Simulation summary

When Ti3O (P-31c) is measured, the volume is 13.72 Å³/atom (diffraction).
Q: What does PBEsol give for titanium oxide (Ti3O) [R32, no. 155]?
A: The V/N is 13.3 Å3/atom.